1. In2S3 (R-3c), +3% shear strain between [0001] and [1-100]: evGW0@r²SCAN calculated band gap 1.5 eV [observed: unstrained In2S3 (I41/amd): band gap = 1.96 eV]
2. ZrMo2O8 (C2/c), -0.75% uniaxial strain along [001]: DFT (LDA) calculated band gap 2.9 eV
3. GaAl3N4 (P-43m): vdW-DF2 calculated band gap 3.2 eV [observed: Al0.75Ga0.25N (alloy, wurtzite, P63mc): band gap = 5.25 eV (film, 300 K, deep-UV photoluminescence)]
4. tetragonal TiPt3 (I4/mmm): rMS-RPBEl calculated band gap 0.0 eV
5. trigonal Y3AsTe2 (P-3m1), -0.75% biaxial strain in the (0001) plane: LDA (VWN) calculated band gap 0.0 eV
6. Zr2GaC (P63/mmc): HSEsol calculated band gap 0.0 eV
7. rhombohedral NaAsS2 (R-3m): hybrid DFT (HSE06) calculated band gap 1.7 eV [observed: NaAsS2 (P21/c): band gap = 2.23 eV]
8. tetragonal Nb2FePtSn2 (I-42d), -3% biaxial strain in the (100) plane: r²SCANh calculated band gap 1.0 eV
9. rock-salt KCl (Fm-3m): PBE0 calculated band gap 7.3 eV [observed: band gap = 8.7 eV]
10. tetragonal LaNiIn3 (I-4m2): hybrid DFT (HSE06) calculated band gap 0.0 eV
11. orthorhombic Mg2RuCd (Imm2), on the lattice of Mg2RuIn: hybrid DFT (HSE06) calculated band gap 0.0 eV
12. trigonal Zn2OSe (P3m1), at 1 GPa: DFT (r2SCAN) calculated band gap 0.0 eV
13. spinel MgSc2Se4: DFT-PBEsol calculated band gap 1.0 eV [observed: optical gap = 2.3 eV (a weak edge, below a stronger one near 2.8 eV, at 295 K, from a Tauc plot of absorption, on a powder)]
14. TiGeS2Se2 (C2/m), on the lattice of SiGeS2Se2: TASK calculated band gap 0.0 eV
15. rhombohedral YZnAsO (R-3m), on the lattice of YZnPO: hybrid DFT (HSE06) calculated band gap 1.5 eV [observed: unstrained YZnAsO (P4/nmm): band gap = 1.9 eV (optical)]
16. orthorhombic Na2GeClBr3 (Immm): BEEF-vdW calculated band gap 1.5 eV